Calculated properties

r2SCAN, from the Fermi surface predicts that SnMn3H (space group Pm-3m, cubic) has a mean plasma frequency of 3.14 eV. r2SCAN+rVV10, from the Fermi surface predicts that LaAuGe (space group P63mc) has a mean plasma frequency of 1.46 eV. r2SCAN, from the Fermi surface predicts that AlB (space group P63/mmc, hexagonal) has a mean plasma frequency of 9.69 eV. r2SCAN, from the Fermi surface gives CsTl4Bi3 (space group R-3m) a mean plasma frequency of 2.82 eV. r2SCAN, from the Fermi surface gives Rh6NbZr (space group P63/mmc, hexagonal) a mean plasma frequency of 4.76 eV. r2SCAN+rVV10, from the Fermi surface predicts that KMo3Te9 (space group Cm) has a mean plasma frequency of 2.06 eV. r2SCAN+rVV10, from the Fermi surface predicts that CaLiGe2 (space group Pnma, orthorhombic) has a mean plasma frequency of 2.83 eV. r2SCAN, from the Fermi surface gives RhBaP (space group P213, cubic) a mean plasma frequency of 2.29 eV. r2SCAN, from the Fermi surface gives Zn4Y3Te (space group R-3m, rhombohedral) a mean plasma frequency of 3.05 eV. As measured, TaS2 (P63/mmc) has a plasma energy of 2.98 eV (roughly, in the basal plane, from the integrated optical conductivity, on a single crystal). r2SCAN+rVV10, from the Fermi surface predicts that 3R-TaS2 has a mean plasma frequency of 2.30 eV. r2SCAN, from the Fermi surface predicts that PtTe (space group R-3m, rhombohedral) has a mean plasma frequency of 4.70 eV. r2SCAN, from the Fermi surface gives ZnAuMn2 (space group Fm-3m, cubic) a mean plasma frequency of 5.67 eV. r2SCAN, from the Fermi surface gives AlBeCo (space group P4/nmm, tetragonal) a mean plasma frequency of 3.36 eV. r2SCAN+rVV10, from the Fermi surface predicts that Ca3In4N2 (space group I4/mmm) has a mean plasma frequency of 4.99 eV. In the lab, Ni2CaAs2 (I4/mmm) shows a plasma energy of 4.34 eV (single crystal, in the basal plane, 300 K, ab-plane reflectance). PBE, from the Fermi surface gives Ni2CaAs2 (space group I4/mmm, tetragonal) a mean plasma frequency of 4.71 eV. r2SCAN, from the Fermi surface gives AlTi4N3 (space group P63/mmc) a mean plasma frequency of 1.70 eV. r2SCAN+rVV10, from the Fermi surface gives Cs3Tl5 (space group C2/c) a mean plasma frequency of 1.23 eV. r2SCAN+rVV10, from the Fermi surface gives Ac3La3B2N7 (space group Cm, monoclinic) a mean plasma frequency of 1.36 eV. r2SCAN+rVV10, from the Fermi surface predicts that ThP2 (space group Pnma) has a mean plasma frequency of 1.08 eV. r2SCAN, from the Fermi surface predicts that AlTa3C2 MAX phase has a mean plasma frequency of 1.74 eV. a sum over the Fermi surface (r2SCAN on LDA's structure, without spin-orbit coupling) gives Ac2La4B2N7 (space group C2/m, monoclinic) a mean plasma frequency of 1.42 eV, a lowest plasma frequency of any direction of 0.48 eV, a highest plasma frequency of any direction of 2.28 eV, a root-mean-square Fermi velocity of 4.18 10⁵ m/s, a resistivity times mean free path of 104.1 10⁻¹⁶ Ω m² and a resistivity times mean free path, along the best axis of 41.7 10⁻¹⁶ Ω m². r2SCAN+rVV10, from the Fermi surface predicts that ordered Ta0.5Nb0.5Te2 (space group P2/m, monoclinic) has a mean plasma frequency of 3.57 eV. r2SCAN, from the Fermi surface predicts that RuIr3B (space group R3m) has a mean plasma frequency of 6.47 eV. r2SCAN, from the Fermi surface gives TaTi2Si (space group I-4, tetragonal) a mean plasma frequency of 1.23 eV.